Simulation summary

DFT (PBEsol) predicts that AlHf3PbZr3 in No. 148 has a V/N of 21.0 Å³ per atom.

PET-OMAD-S (machine-learned potential) gives Bi2SnSr in No. 139 a V/N of 30.0 Å³ per atom.

DFT (PBEsol) predicts that Ba2CaMoO6 in No. 87 has a V/N of 14.5 Å³ per atom. When Ba2CaMoO6 (Fm-3m) is measured, the volume is 14.71 Å³/atom (diffraction).

DFT-LDA gives 2H-CSi (input structure: wurtzite (B4)) a V/N of 10.1 Å³ per atom. In experiments on it, the volume is 10.34 Å³/atom (diffraction).

DFT (PBEsol) gives Co6Ge3Si3Zr in No. 187 (under 6 GPa pressure) a V/N of 11.9 Å³ per atom.

MACE-MPA-0+D3(BJ) (machine-learned potential) gives cubic HfO2 in No. 225 a V/N of 10.7 Å³ per atom. As measured, it has a volume of 11.15 Å³/atom (diffraction).

DFT (PBEsol) gives CuAu-ordered InGaP2 in P-4m2 a V/N of 22.6 Å³ per atom.

PET-OMat-S (machine-learned potential) gives Ag3BY in No. 221 a V/N of 18.0 Å³ per atom.

SevenNet-l3i5 (machine-learned potential) gives C2SiW in No. 6 (uniaxial [010] strain of +1%) a V/N of 11.7 Å³ per atom.

DFT (PBEsol) predicts that BrFNa2 in No. 166 has a V/N of 18.8 Å³ per atom.

SevenNet-0 (machine-learned potential) gives CoInNb2S2 in No. 6 (+3% isotropic strain within the (001) plane) a V/N of 17.1 Å³ per atom.

DFT (PBEsol) gives Zr3O in P6322 (+0.5% biaxial strain in the (10-10) plane) a V/N of 17.5 Å³ per atom. Experimentally, unstrained Zr3O (R-3c) has a volume of 17.83 Å³/atom (diffraction).

CHGNet 0.3.0 (machine-learned potential) gives D022 TiAl3 in I4/mmm a V/N of 16.0 Å³ per atom.

DFT (PBE) predicts that Ni6Pt15Ti7 in No. 164 has a V/N of 14.4 Å³ per atom.

GFN1-xTB (tight binding) predicts that As6Ga7P in No. 160 (-3.6% isotropic strain within the (0001) plane) has a V/N of 22.6 Å³ per atom.

SevenNet-l3i5 (machine-learned potential) gives FeLaO3 in No. 167 (under 12 GPa pressure) a V/N of 11.7 Å³ per atom. Measurements on FeLaO3 (Pnma) at ambient pressure find a volume of 12.10 Å³/atom (50 K, diffraction).

DFT (PBEsol) gives L12 AgAu3 in Pm-3m a V/N of 16.9 Å³ per atom.

DFT (PBE) predicts that C2SiTi in No. 115 has a V/N of 11.9 Å³ per atom.

DFT (PBEsol) gives ferroelectric LiTaO3 in R3c (-2.4% biaxial strain in the (11-20) plane) a V/N of 10.1 Å³ per atom. In experiments on unstrained LiTaO3 (R3c), the volume is 10.57 Å³/atom (293 K, diffraction).

EAM (force field) predicts that L10 PdPt (-1% isotropic strain within the (001) plane) has a V/N of 14.7 Å³ per atom.

DFT (PBEsol) predicts that CsCl-type RuTi has a V/N of 14.1 Å³ per atom. In the lab, it shows a volume of 14.42 Å³/atom (diffraction).

DFT (PBE) predicts that AsClF2La2 in No. 99 has a V/N of 20.7 Å³ per atom.

MACE-MPA-0 (machine-learned potential) predicts that Mg3S7SeZn5 in No. 156 has a V/N of 21.8 Å³ per atom.

DFT (PBE) gives Hf4W3 in No. 44 a V/N of 19.4 Å³ per atom.

DFT (PBE) predicts that O3PbRu in No. 221 has a V/N of 12.7 Å³ per atom.

DFT (PBEsol) gives SeTeV2 in No. 187 (remark: not the ground state) a V/N of 18.6 Å³ per atom.

PET-MAD-S 1.6 (machine-learned potential) predicts that Ba3Sn2 in P43212 (+1% uniaxial strain along [001]) has a V/N of 39.8 Å³ per atom.

DFT (PBE) gives MoP2 in No. 12 (-1.5% isotropic strain within the (001) plane) a V/N of 14.4 Å³ per atom.

DFT-LDA predicts that AlGaP2 in No. 115 (uniaxial [110] strain of -2.25%) has a V/N of 19.9 Å³ per atom.

r2SCAN+rVV10 predicts that B2O3 in No. 167 (+3% isotropic strain within the (0001) plane) has a V/N of 10.3 Å³ per atom. Measurements on unstrained B2O3 (P3121) find a volume of 9.05 Å³/atom (diffraction).

DFT (PBE) predicts that LaPdRuSn2 in No. 119 (uniaxial [001] strain of +0.8%) has a V/N of 22.8 Å³ per atom.

DFT (PBE) predicts that rutile O2Sn has a V/N of 12.9 Å³ per atom. In the lab, it shows a volume of 11.97 Å³/atom (diffraction).